{"compound": "scheelite-type scandium vanadate", "system": "+0.75% biaxial strain in the (001) plane", "method": "GGA-PBEsol", "mean atomic volume [Å3/atom]": 10.4, "lab value": "unstrained ScVO4 (I41/amd): volume 11.79 Å³/atom (296 K, diffraction)"}
{"compound": "ScAg4", "space_group": "I4/m, #87", "method": "optPBE-vdW", "E_f [eV/atom]": -0.21}
{"compound": "SrFe2O6", "space_group": "P-31m", "method": "PBEsol+U", "remark": "not the ground state", "largest atomic spin magnetic moment [Bohr magnetons]": 2.687}
{"compound": "Zn2Ni6N", "space_group": "P4/mmm, #123", "method": "GGA-PBEsol", "mean atomic volume [Å3/atom]": 10.5}